Simulation summary

MACE-MPA-0 (machine-learned potential) run on (100) Sn1 Zr2 surface [P4/nmm], 10.2 Å film finished: γ_surf = 1.44 J/m^2
PET-OMAD-S (machine-learned potential) run on Zr8Ga4B3C [R-3m] finished: isotropic shear modulus μ (Hill approximation) = 63.43 GPa, modulus of elasticity (Hill average) = 160.1 GPa, C11 = 221.9 GPa, C12 = 56.93 GPa, C13 = 82.15 GPa, C33 = 138.2 GPa
PBEsol run on Cu2 S2 Sn1 Te1 [Cc] finished: mixing energy relative to Cu2SnS3 and Cu2SnTe3 in the Cc structure = 16.91 meV atom⁻¹
HSE06 run on Pb1 Se2 Sr1 [P4/mmm], Bi dopant on a Pb site (Bi_Pb), 1 in 8 (remark: doubtful) finished: calculated largest E_g near the Fermi energy = 0.971 eV, cell spin magnetic moment = 0.500 μB, maximum local spin moment = 0.184 μB
r²SCAN run on Th2S3-type Ti2O3 [Pnma], Pb substituting for Ti (site 2 of 2), 1 in 16 finished: a = 7.940 Å, unit cell dimension b = 2.919 Å, unit-cell parameter c = 8.106 Å, doped-site bond distance d_avg, averaged over the 7 nearest neighbours = 2.356 Å, ΔV_atom/V_atom = 4.393 %
rev-vdW-DF2 run on Al1 Ga2 Te3 [C2/m] finished: V/N = 30.9 Å³ per atom
HSE06 run on chalcopyrite ZnSiP2, Mg dopant on a Zn site (Mg_Zn), 1 in 8 (remark: doubtful) finished: calculated largest E_g near the Fermi energy = 2.004 eV [experiment: undoped ZnSiP2 (chalcopyrite, I-42d): band gap 2.07 eV (298 K, pseudodirect, possibly indirect)]
r²SCAN run on (100) ordered GaP0.4Sb0.6 surface [Imm2], 8.3 Å film finished: electron affinity χ = 3.96 eV
r²SCAN run on Hg1 Mg3 Se1 Te3 [R3m] finished: transverse acoustic velocity v_T in polycrystalline form = 1.747 km s⁻¹, θ_D from elastic constants = 183.4 K
PBEsol+DMFT run on (001) Co2 Cr1 Ir1 surface [Cmcm], 6.0 Å film finished: highest long-lived on-site d-electron moment in the paramagnetic (PM) phase = 1.211 μB, largest instantaneous d-shell magnetic moment = 2.524 μB, quasi-particle mass in units of the bare band mass = 1.794
PBEsol run on Al1 Fe2 W1 [P4/mmm], Sn dopant on an Al site (Sn_Al), 1 in 8 finished: DOS near E_F (about ±0.4 eV) = 0.878 states/eV per atom, spin polarization near the Fermi level = 42.20 %, cell spin magnetic moment = 8.439 μB, maximum local spin moment = 0.706 μB
PET-OMat-S (machine-learned potential) run on O1 Sn1 Ti3 [Cmcm] finished: isotropic shear modulus μ (Hill approximation) = 46.98 GPa, modulus of elasticity (Hill average) = 125.3 GPa, polycrystalline Poisson's ratio ν (Hill average) = 0.334, polycrystalline longitudinal sound velocity = 5.538 km s⁻¹, transverse acoustic velocity v_T in polycrystalline form = 2.768 km s⁻¹, θ_D from elastic constants = 374.2 K
r²SCAN run on YScInAl [F-43m] finished: a = 7.156 Å
HSE06 run on Cs1 Cu1 Se2 Zn1 [Cmme], S dopant on a Se site (S_Se), 25% S finished: a = 6.277 Å, unit-cell parameter c = 6.224 Å, doped-site bond distance d_avg, averaged over the 3 nearest neighbours = 2.310 Å, ΔV_atom/V_atom = -2.404 %
r²SCAN run on RhAsP [P21/c], (001) surface, 11.0 Å film finished: ⟨d_NN⟩ = 2.292 Å, vertical distance between the film's topmost and bottommost nuclei = 9.190 Å, separation of the closest pair of atoms = 2.235 Å
HSE06 run on ordered Ga0.4Al0.6N [I-4m2], neutral missing Ga atom (v_Ga), 50-atom cell finished: calculated largest E_g near the Fermi energy = 1.972 eV, calculated occupied-unoccupied gap = 1.197 eV, cell spin magnetic moment = 3 μB, maximum local spin moment = 0.611 μB [experiment: Ga0.4Al0.6N (alloy, wurtzite, P63mc): band gap 4.72 eV (film, 295 K, optical transmission)]
HSE12 run on Bi1 O2 Sc2 [I4/mmm] finished: calculated band-gap energy = 0.00 eV
HSE06 run on (100) S1 Se1 Te1 Zn3 surface [Imm2], 6.0 Å film finished: γ_surf = 0.35 J/m^2
PBEsol run on Mn3Si [R-3m] finished: C44 = 159.4 GPa, maximum local spin moment = 1.603 μB, polycrystalline Poisson's ratio ν (Hill average) = 0.351, polycrystalline longitudinal sound velocity = 6.878 km s⁻¹, transverse acoustic velocity v_T in polycrystalline form = 3.296 km s⁻¹, θ_D from elastic constants = 495.1 K [experiment: Mn3Si (DO3, Fm-3m): ordered moment 0.19 μB (for Mn, A,C site)]
r²SCAN run on In3 P2 Sb1 [Cm] finished: calculated occupied-unoccupied gap = 0.000 eV
GAM run on (10-10) Au2 U1 surface [P6/mmm], 16.6 Å film (remark: not the ground state) finished: DOS near E_F (about ±0.2 eV) = 2.028 states/eV per atom, spin polarization near the Fermi level = 70.20 %, maximum local spin moment = 3.247 μB
HSE06 run on (10-10) C1 Mg1 N2 surface [R-3m], 4.7 Å film finished: electron affinity χ = 3.41 eV
HSEsol run on (10-11) Al6 Cu1 La2 Si4 surface [R-3m], 3.6 Å film finished: WF = 4.26 eV
PBEsol run on Cs2K2OsO4 [C2/m] finished: maximum local spin moment = 0.894 μB
PBEsol run on Sc3NiAu2 [P-3m1] finished: C33 = 161.2 GPa, C44 = 36.46 GPa, polycrystalline Poisson's ratio ν (Hill average) = 0.354, polycrystalline longitudinal sound velocity = 4.277 km s⁻¹, transverse acoustic velocity v_T in polycrystalline form = 2.035 km s⁻¹, θ_D from elastic constants = 260.9 K
PBEsol+DMFT run on TiCo2Ge [Fm-3m], (110) surface, 8.2 Å film finished: highest long-lived on-site d-electron moment in the paramagnetic (PM) phase = 0.320 μB, largest instantaneous d-shell magnetic moment = 1.593 μB, quasi-particle mass in units of the bare band mass = 1.482
r2SCAN+D3(BJ) run on O1 Y3 [P6_322], neutral C in an interstitial position (C_i), 24-atom cell, Y-rich finished: formation energy = -0.78 eV
BLYP run on HfIrCuAl [F-43m], V substituting for Hf, 1 in 8 finished: DOS near E_F (about ±0.4 eV) = 0.561 states/eV per atom
PET-OMat-S (machine-learned potential) run on Mn4 Ti3 V1 [P4/mmm], neutral vanadium on the Ti site (site 1 of 2), 32-atom cell, from the pure elements finished: formation energy = -0.15 eV
BEEF-vdW run on (001) Hf1 Li2 Na2 O4 surface [C2/m], 6.1 Å film (remark: doubtful: it includes the strain energy of another functional's geometry) finished: γ_surf = 0.50 J/m^2
OFR2 run on Cu2 Fe1 Ni1 Zr8 [P422] finished: DOS near E_F (about ±0.4 eV) = 1.264 states/eV per atom
HSE06 run on La6 Nb1 O12 [R-3], Se dopant on an O site (Se_O) (next to 4 La), 8.33% Se finished: DOS near E_F (about ±0.4 eV) = 0.135 states/eV per atom